[HSE12] rhombohedral cesium niobate (CsNbO3) (R3m): theoretical smallest valence-to-conduction band gap at the same k-point = 5.694 eV
[HSE03+SOC] rhombohedral NaBiZr2O6 (R3): lowest Γ-point phonon frequency excluding acoustic modes (imaginary reported as negative) = 92.25 cm⁻¹
[r²SCAN] monoclinic MgCdHg2S4 (Pm): theoretical density = 5.531 g/cm^3, mean nearest-neighbour (NN) spacing = 2.503 angstrom, a = 6.748 angstrom, b-axis lattice constant = 4.151 angstrom, lattice constant c = 7.140 angstrom, β (conventional cell) = 90.08 deg
[PET-OMat-S (machine-learned potential)] monoclinic iron chromium sulfide (FeCr2S4) (C2/m), at 6 gigapascals: lowest Γ-point phonon frequency excluding acoustic modes (imaginary reported as negative) = 147.9 cm⁻¹
[LDA+U] cubic Cd6TiO8 (Fm-3m): bulk modulus B = 147 GPa
[r²SCAN] CuAl2-type RhZr2: atomic volume = 20 Å³/atom
[DD-RSH-CAM] tetragonal MgZn2O3 (I4/mmm): theoretical energy band gap = 4.7 eV; vs experiment: MgZn2O3 (alloy, P63mc): band gap = 3.99 eV (film, optical transmission)
[r²SCAN] hexagonal LiTaO2 (P63/mmc): harmonic average of the effective mass of holes over crystal directions = 0.670 m_0
[AM05] trigonal FeCo4Pd (P3m1), constrained to the FeCo4Ni lattice: magnetization M = 1.5 μB/atom
[r²SCAN] hexagonal NbNi2 (P6/mmm), at 12 gigapascals: N(E) within ~0.2 eV of EF = 1.241 states/eV per atom, average Fermi velocity = 3.455 10⁵ m/s
[PET-MAD-S 1.6 (machine-learned potential)] tetragonal Mg4AlSn (P4/mmm): bulk modulus B = 42 GPa
[r²SCAN] tetragonal CsKGa2S4 (I422): mean high-frequency relative permittivity = 4.203, polarization-averaged long-wavelength refractive index = 2.050, optical anisotropy Δn (ne − no) = 0.242
[r²SCAN+SOC] tetragonal TiPd2Cu (I4/mmm), constrained to the HfPd2Cu lattice: N(E) within ~0.2 eV of EF = 0.503 states/eV per atom, average Fermi velocity = 3.960 10⁵ m/s
[r²SCAN] monoclinic Sr2Ca4TeS5 (C2): mean high-frequency relative permittivity = 4.730, polarization-averaged long-wavelength refractive index = 2.175
[SevenNet-l3i5 (machine-learned potential)] monoclinic Nb10CoRh (C2/m): Voigt–Reuss–Hill shear modulus = 23.70 GPa, VRH-averaged elastic modulus E = 68.18 GPa, highest Γ-point phonon frequency of the simulation cell = 208.4 cm⁻¹, polycrystalline Poisson's ratio ν (Hill average) = 0.438, vL (polycrystal) = 5.005 km s⁻¹, polycrystalline shear wave velocity = 1.658 km s⁻¹
[HSE] B3 zinc oxide: atomic volume = 12 Å³/atom; vs experiment: ZnO (P63mc): volume = 11.80 Å³/atom (diffraction)